compound & space group & system & theory & remark & highest optical phonon frequency at Γ [cm-1] & measured \\
\hline
Cs$_6$AgAuO$_2$ & P$\bar{6}$m2, #187 & - & r2SCAN & without LO-TO splitting & 318 & - \\
monoclinic NO$_2$ & - & P = 4 GPa & rVV10 & without LO-TO splitting & 1697 & NO2 (Im-3) at ambient pressure: highest zone-centre phonon = 1724 cm⁻¹ (Raman) \\
ordered Sn$_{0.25}$Si$_{0.75}$ & Pmmn, #59 & -2.25% biaxial strain parallel to (010), zero out-of-plane strain & PET-OMat-S (machine-learned potential) & without LO-TO splitting & 506 & - \\
Mg$_6$Hf$_2$ZrIn$_3$ & C2/m, #12 & P = 8 GPa & r2SCAN & without LO-TO splitting & 330 & - \\